HfGeTi2O8 (space group Pmm2)
functional: r2SCAN meta-GGA
D_calc: 5.791 g/cm³
⟨d_NN⟩: 1.887 angstrom
a-axis lattice constant: 3.076 angstrom
b-axis length: 3.709 angstrom
average distance from the Ge site to its 4 nearest neighbors: 1.880 angstrom

TaW3 (space group Fm-3m)
functional: DFT (PBEsol)
N(E_F): 0.414 states/eV per atom
Fermi velocity averaged over the Fermi surface: 7.346 10⁵ m/s

alpha-NiS (space group P63/mmc), uniaxial [1-100] strain of +1.5%
functional: r2SCAN meta-GGA
density of states N(E) averaged over approximately E_F ± 0.2 eV: 0.625 states/eV per atom
Fermi velocity averaged over the Fermi surface: 3.442 10⁵ m/s

Cu3In2GaSe6 (space group P-4m2), (001) biaxial strain, ε = +1%
functional: DFT (PBEsol)
energy relative to the unstrained structure: 0.946 meV per atom
average in-plane normal stress (+ tensile, − compressive): 0.660 GPa

Ru3Rh (space group Pm-3m), (110) biaxial strain, ε = +1%
functional: PET-MAD-S 1.6 (machine-learned potential)
energy relative to the unstrained structure: 4.649 meV per atom
average in-plane normal stress (+ tensile, − compressive): 5.437 GPa

GeSi11 (space group Pmm2)
functional: MACE-MPA-0 (machine-learned potential)
lowest Γ-point phonon frequency excluding acoustic modes (imaginary reported as negative): 86.94 cm⁻¹

LaNbO4 (space group P-4m2), P = 12 GPa
functional: HSE06 hybrid DFT
calculated minimum direct band gap: 3.193 eV
experimental value: LaNbO4 (monoclinic fergusonite, C2/c) at ambient pressure: band gap 4.35 eV (powder, UV-vis diffuse reflectance)

Sn4GeSi7 (space group Pm), (001) biaxial strain, ε = -2%
functional: GFN1-xTB (tight binding)
energy relative to the unstrained structure: 9.325 meV per atom
average in-plane normal stress (+ tensile, − compressive): -3.024 GPa

Ni2Pb3O8 (space group C2)
functional: PBE+U
magnetic moment: 0.0 μ_B/atom

M'-type YTaO4, (100) biaxial strain, ε = +1%
functional: DFT (PBEsol)
remark: doubtful
m_e*: 1.74 m₀

Cd3SeTe2 (space group I-4m2)
functional: DFT-LDA
compression modulus: 50 GPa

HfPtTe4 (space group P2/m)
functional: rev-vdW-DF2
V/N: 29 Å3/atom

KNbO3 (space group P4mm)
functional: CHGNet 0.3.0+D3(BJ) (machine-learned potential)
V/N: 13 Å3/atom
experimental value: volume 12.98 Å³/atom (diffraction)

KScSiO4 (space group P63), using the KAlSiO4 cell parameters
functional: r2SCAN meta-GGA
m_e*: 0.59 m₀

rhombohedral LaAlO3 (space group R-3c), +3% biaxial strain in the (0001) plane
functional: PET-OMat-S+D3(BJ) (machine-learned potential)
lowest Γ-point phonon frequency excluding acoustic modes (imaginary reported as negative): 76.37 cm⁻¹

Li2SbOF5 (space group P31), +1.6% biaxial strain in the (0001) plane, other dimensions held
functional: HSE06@PBE
calculated band-gap energy: 4.5 eV

Y2ScAlO6 (space group P-6m2), P = 6 GPa
functional: DFT (PBEsol)
volumetric change: -3.215 %

ScV2N2I (space group P-6m2)
functional: PET-OMat-S (machine-learned potential)
elastic modulus C44: 53.99 GPa
Poisson's ratio (Hill): 0.227
polycrystalline longitudinal sound velocity: 5.990 km/s
v_t (polycrystal): 3.562 km/s
elastic Debye temperature θ_D: 484.9 K

NaLaHfPbO6 (space group F-43m)
functional: SevenNet-0 (machine-learned potential)
V/N: 15 Å3/atom

HfTiO4 (space group P-4m2), on the lattice of HfZrO4
functional: GW (G0W0@PBE)
calculated band-gap energy: 3.4 eV
experimental value: HfTiO4 (orthorhombic, Pbcn): optical gap 3.42 eV (film, annealed, indirect allowed transition, XPS Hf:Ti 0.38:0.62, optical absorption)

YGaAl4N6 (space group Cm)
functional: rSCAN
m_e*: 0.29 m₀

WNbSe2Te2 (space group P-6m2)
functional: LAK
density of states N(E) averaged over approximately E_F ± 0.2 eV: 0.653 states/eV per atom

InGa2PAs2 (space group P3m1), uniaxial [1-100] strain of -3.6%
functional: DFT (PBE)
V/N: 24 Å3/atom

SrCaZrTiO6 (space group I-4)
functional: MACE-MPA-0 (machine-learned potential)
V/N: 13 Å3/atom